Within MS0, orthorhombic PbSn₂S₂Se (Cmc2₁, No. 36) (remark: doubtful: it includes the strain energy of another functional's geometry) is found to have a formation energy from the elements of -0.39 eV atom⁻¹.

In the lab, SnO2 (rutile, P42/mnm) shows a formation enthalpy of -576.9 kJ/mol. Within MACE-MPA-0 (machine-learned potential), orthorhombic tin oxide SnO₂ (Pnma, No. 62) is found to have a formation energy from the elements of -1.69 eV atom⁻¹.